Calculations on Mn4BC (space group I422) with DFT-LDA (remark: doubtful: it includes the strain energy of another functional's geometry) yield an energy relative to the composition-weighted average of Mn2B and Mn2C in their I4/mcm forms of -88.96 meV/atom.

Calculations on Bi1 Cr1 O3 (space group R3c) with r2SCAN meta-GGA yield a wavenumber of the lowest-lying optical phonon at the Brillouin zone centre (negative if imaginary) of 77.93 cm-1.

Calculations on OsOBr2 (space group Immm) (on the lattice of OsOCl2) with HSE06+D3(BJ) yield a calculated VBM–CBM gap of 0.0 eV.

With rev-vdW-DF2, we obtain for Cs2Sn2Br5Cl (space group Pmc21) a volume of 37 Å^3/atom.

Calculations on CuBC4N4 (space group P-43m) (-2.4% biaxial strain in the (111) plane) with HSE06 hybrid DFT yield a calculated E_g^dir of 4.935 eV.

With GGA-PBEsol, we obtain for Mn2GeSe4 (space group Cmmm) (on the lattice of Mn2SnSe4) a wavenumber of the lowest-lying optical phonon at the Brillouin zone centre (negative if imaginary) of 66.15 cm-1.

With r2SCAN meta-GGA, we obtain for Ca2 Pt3 Si1 (space group R-3m) a ΔH_f of -1.1 eV atom⁻¹.

Calculations on Hf2 S3 Se5 Zr2 (space group P3m1) (under biaxial strain of +3% in the (0001) plane) with HISS yield a calculated VBM–CBM gap of 1.6 eV.

Calculations on Mo2 N1 (space group R-3m) with HSE06 hybrid DFT yield a density of states within about 0.2 eV of the Fermi energy of 0.387 states/eV per atom and an average v_F of 4.992 10⁵ m/s.

With PET-OMat-S (machine-learned potential), we obtain for Ta4CN (space group C2/m) a bulk modulus K of 250 GPa.

With r2SCAN meta-GGA, we obtain for B3 Ni2 Pt1 (space group C2/m) a volumetric mass density of 9.869 g/cc, a mean nearest-neighbour (NN) spacing of 1.924 angstrom, a unit-cell parameter a of 4.910 angstrom, a unit-cell parameter b of 8.564 angstrom, a length of lattice vector c of 5.666 angstrom and a cell angle beta (conventional cell) of 103.0 deg.

With HSE06 hybrid DFT, we obtain for WTaTiC3 (space group P-6) a volume of 11 Å^3/atom.

Calculations on Al4 Ni1 Pt2 Rh1 (space group Cmmm) with PET-OMat-S (machine-learned potential) yield a wavenumber of the lowest-lying optical phonon at the Brillouin zone centre (negative if imaginary) of 66.76 cm-1.

Calculations on F3 Li2 Na1 (space group Immm) with GGA-PBEsol yield a calculated E_g^dir of 6.809 eV.

Calculations on Cu2Ga2STe3 (space group C2) (+2% biaxial strain in the (001) plane, other dimensions held) with GGA-PBEsol (remark: without LO-TO splitting) yield a maximum zone-center phonon frequency (no LO-TO splitting) of 280 cm-1.

Calculations on Al3 Ga1 In4 O12 (space group P-1) with HSE06 hybrid DFT yield a volume of 10 Å^3/atom.

With r2SCAN meta-GGA, we obtain for Al3 As4 Ga5 Sb4 (space group Amm2) a volume of 26 Å^3/atom.

With r2SCAN meta-GGA, we obtain for Al2 C4 Mo3 V3 (space group P-3m1) (fixed Ta3Mo3Al2C4 cell) a mean nearest-neighbour (NN) spacing of 2.234 angstrom and a mean first-shell distance at the V site of 2.107 angstrom.

With r2SCANh, we obtain for Cs3Au2Br (space group Immm) (at 2 GPa) a calculated VBM–CBM gap of 3.1 eV.

Calculations on NaAgF6 (space group R-3m) (at 1.5 GPa) with PET-OMat-S (machine-learned potential) yield a volume of 13 Å^3/atom.

With DFT-LDA, we obtain for Al2 Ca1 Ge1 O8 Si1 (space group P3) (remark: doubtful: it includes the strain energy of another functional's geometry) a ΔH_f of -3.1 eV atom⁻¹.

With r2SCAN meta-GGA, we obtain for ZrSi2O6 (space group C2/m) a wavenumber of the lowest-lying optical phonon at the Brillouin zone centre (negative if imaginary) of 121.3 cm-1, an average ε_∞ of 3.779 and a directionally averaged long-wavelength refractive index of 1.944.

With HSE06 hybrid DFT, we obtain for K1 O3 Sn1 (space group P4mm) (remark: without LO-TO splitting) a maximum zone-center phonon frequency (no LO-TO splitting) of 669 cm-1.

With GGA-PBEsol, we obtain for Cu3 K1 Se2 (space group P-3m1) a hole conductivity effective mass (directional harmonic mean) of 0.524 m0, an isotropic shear modulus μ (Hill approximation) of 11.38 GPa, a Young's modulus (Voigt–Reuss–Hill average) of 28.50 GPa, an elastic constant C11 of 45.76 GPa and an elastic constant C12 of 14.53 GPa.

With GGA-PBEsol, we obtain for Al1 Ge2 In1 La1 (space group P3m1) a wavenumber of the lowest-lying optical phonon at the Brillouin zone centre (negative if imaginary) of 79.48 cm-1, a ρ_ph(300 K) in the ab plane of 26.46 μΩ cm, a phonon-induced electrical resistivity in the c direction at 300 K of 198.3 μΩ cm, an electron-phonon coupling constant λ of 0.454 and a conduction-electron mean free path at 300 K of 5.706 nm.

With PET-OMat-S (machine-learned potential), we obtain for TiNbCu4 (space group Immm) a volume of 14 Å^3/atom.

With OFR2, we obtain for Ta6Ni3Pt (space group Amm2) a density of states within about 0.4 eV of the Fermi energy of 0.795 states/eV per atom.

Calculations on Ba3In2O6 (space group I4/mmm) (+2% uniaxial strain along [110]) with HSE06 hybrid DFT yield a calculated VBM–CBM gap of 2.0 eV. As measured, unstrained Ba3In2O6 (tetragonal, I4/mmm) has a band gap of 2.8 eV (powder).

With GGA-PBEsol, we obtain for K1 La1 O6 Ti2 (space group C2/m) (uniaxial strain ∥ [010]: +2%, transverse dimensions constant) (remark: without LO-TO splitting) a maximum zone-center phonon frequency (no LO-TO splitting) of 821 cm-1.

Calculations on Ag1 Au1 Mg2 Sr1 (space group Fmm2) with GGA-PBEsol yield a volume of 24 Å^3/atom.

Calculations on hexagonal diamond (C) with HSEsol yield a calculated E_g^dir of 6.281 eV. Measurements on C (diamond, Fd-3m) find a smallest direct gap of 7.3 eV.

Calculations on Ag2 Al2 S1 Se3 (space group C2) with GGA-PBEsol yield a Debye temperature from elastic constants of 227.3 K.